Simulation summary

formula; space group; functional; result; observed
AuEr; Pm-3m, No. 221; r2SCAN0; lattice parameter a 3.533 Å; a = 3.535 Å (diffraction)
YVO4; I41/amd; r2SCAN+D3; "lattice parameter a 7.107 Å; unit cell dimension c 6.273 Å"; a = 7.1, c = 6.27 Å (X-ray diffraction)
InCl3; C2/m, No. 12; r2SCANh; "lattice parameter a 6.471 Å; length of lattice vector b 11.197 Å; unit cell dimension c 6.530 Å; beta 108.51 °"; a = 6.415, b = 11.09, c = 6.292 Å (229.99 K, X-ray diffraction, on the paper's own axes)
C14 Os2Y; -; r2SCAN+rVV10; "lattice parameter a 5.257 Å; unit cell dimension c 8.883 Å"; a = 5.303, c = 8.786 Å (MgZn2 type)
A15 Mo3Si; Pm-3n; OFR2; lattice parameter a 4.868 Å; a = 4.898 Å (A15)
LiN3; C2/m, No. 12; optB86b-vdW; "lattice parameter a 5.538 Å; length of lattice vector b 3.282 Å; unit cell dimension c 4.870 Å; beta 104.86 °"; a = 5.627, b = 3.319, c = 4.979 Å (on the paper's own axes)
langbeinite Tl2Cd2S3O12; -; BLYP; lattice parameter a 10.746 Å; a = 10.385 Å (langbeinite)
PdErSb; F-43m, No. 216; vdW-DF-cx; lattice parameter a 6.477 Å; a = 6.472 Å (single crystal, single-crystal X-ray diffraction)
klockmannite CuSe; P63/mmc; r2SCAN+rVV10; "lattice parameter a 3.969 Å; unit cell dimension c 17.228 Å"; a = 3.94, c = 17.26 Å (hexagonal)
CsGdZnTe3; Cmcm; DFT (PBEsol); "lattice parameter a 4.369 Å; unit cell dimension c 11.587 Å"; a = 4.416, b = 16.715, c = 11.699 Å (153 K, X-ray diffraction, on the paper's own axes)
rock-salt YbAs; -; optB86b-vdW; lattice parameter a 5.747 Å; a = 5.698 Å (NaCl type)
CsLaP4O12; P21; DFT (PBEsol); "lattice parameter a 7.240 Å; length of lattice vector b 9.323 Å; unit cell dimension c 8.871 Å; beta 99.25 °"; -